First-principles data

| compound | space group | functional | remark | result | observed |
|---|---|---|---|---|---|
| Li2PtGa2 | R-3m, no. 166 | r²SCAN | - | mean Bader charge on lithium atoms 0.85 e; mean Bader charge on platinum atoms -1.75 e; mean Bader charge on gallium atoms 0.02 e | - |
| ScZr2Ga2 | P4/mbm, no. 127 | r²SCAN | - | elastic tensor component C11 178 GPa; elastic tensor component C12 61.3 GPa; elastic tensor component C13 81.1 GPa; elastic tensor component C33 152 GPa; elastic tensor component C44 94.7 GPa; elastic tensor component C66 75.4 GPa | - |
| CsAuI4O12 | P-1, no. 2 | r²SCAN shifted to the HSE06 gap | - | long-wavelength refractive index 2.04; high-frequency dielectric constant ε_∞ 4.17; n at 589 nm 2.12; long-wavelength refractive-index anisotropy 0.226; birefringence at a wavelength of 589 nm 0.271; ν_d 18 | - |
| SrSm2Al2O7 | I4/mmm, no. 139 | HSE06 | 4f levels left out | calculated direct gap E_g^dir 5.41 eV | - |
| Ti3Zn | Pmmn | r²SCAN | - | σ_abs/V for a small spherical nanoparticle in water at λ = 400–700 nm 14 μm²/μm³; σ_abs/V for a small spherical nanoparticle in water at λ = 700–1350 nm 4.2 μm²/μm³ | - |
| RbPbPO4 | P2_1/m, no. 11 | r²SCAN | - | P 3p orbital occupancy per atom 1.0; band center ε_3p − E_VBM of occupied P states -4.64 eV; O 2p orbital occupancy per atom 5.0; band center ε_2p − E_VBM of occupied O states -2.39 eV | - |
| SrTiGe2O7 | C2, no. 5 | r²SCAN | - | energy separation ΔE to the next valence band 0.14 eV | - |
| C21H15ClO2S | P-1, no. 2 | r²SCAN+rVV10 | - | Cl NQCC (absolute value) 68.7 MHz; highest zero-field quadrupole resonance frequency of the Cl nuclei 34.4 MHz | - |
| C11H16Cl3N3OV | P21 | r²SCAN+rVV10 | - | mean Bader charge on nitrogen atoms -1.32 e; mean Bader charge on hydrogen atoms 0.17 e; mean Bader charge on vanadium atoms 1.99 e; mean Bader charge on carbon atoms 0.20 e; mean Bader charge on oxygen atoms -0.79 e; mean Bader charge on chlorine atoms -0.68 e | - |
| Nb3MoO8 | Cm, no. 8 | r²SCAN+U | - | calculated direct gap E_g^dir 0.38 eV | - |
| Ca3Au2Ga4 | C2/m, no. 12 | r²SCAN | - | mean Bader charge on calcium atoms 1.39 e; mean Bader charge on gold atoms -1.30 e; mean Bader charge on gallium atoms -0.39 e | - |
| YPd2CuAl4 | R-3m, no. 166 | r²SCAN | - | average volume of yttrium atoms by Bader partitioning 17.3 Å^3; average volume of palladium atoms by Bader partitioning 27.9 Å^3; average volume of copper atoms by Bader partitioning 16.8 Å^3; average volume of aluminum atoms by Bader partitioning 11.0 Å^3 | - |
| lanthanum borate | Ama2, no. 40 | r²SCAN shifted to the HSE06 gap | - | RI at 589 nm (along a) 1.86; refractive index at 589 nm for light polarized along b 1.74; index of refraction along c at a wavelength of 589 nm 1.77 | LaBO3 (Pnma): refractive index = 1.8 (at 589 nm, least principal value), refractive index = 1.877 (powder, at 589 nm, middle principal value, grain immersion in white light) |
| MgAl2(PO4)2(OH)2·8H2O | P-1 | r²SCAN | - | average volume of magnesium atoms by Bader partitioning 4.6 Å^3; average volume of aluminum atoms by Bader partitioning 3.2 Å^3; average volume of hydrogen atoms by Bader partitioning 1.8 Å^3; average volume of phosphorus atoms by Bader partitioning 2.8 Å^3; average volume of oxygen atoms by Bader partitioning 15.6 Å^3 | - |
| Sc2Ge5 | Pmmn, no. 59 | r²SCAN | - | average volume per atom 18.4 Å³ per atom | - |
| CuZnF4 | C2/c, no. 15 | r²SCAN+U | - | nearest-neighbour Cu–F distance 1.91 Å; nearest-neighbour Zn–F distance 1.95 Å | - |